Heusler Co2MnGa (space group Fm-3m), +2% biaxial strain in the (111) plane; PET-OMat-S (machine-learned potential) (remark: without LO-TO splitting); top optical phonon: 262 cm-1; vs experiment: Co2MnGa (Fm-3m): highest zone-centre phonon = 260 cm⁻¹ (film, room-temperature infrared reflectance and transmittance)
15R-zinc sulfide, (0001) in-plane biaxial strain of +3%; r2SCAN (remark: without LO-TO splitting); top optical phonon: 331 cm-1; vs experiment: unstrained ZnS (F-43m): highest zone-centre phonon = 278 cm⁻¹ (at 16 K, by Raman scattering)
Zr₄CN (space group No. 65), (010) in-plane biaxial strain of +2%; PBEsol (remark: without LO-TO splitting); top optical phonon: 589 cm-1
Ba₃Sr₄O₇ (space group No. 71), uniaxial [001] strain of -2.4%; PBEsol (remark: without LO-TO splitting); top optical phonon: 437 cm-1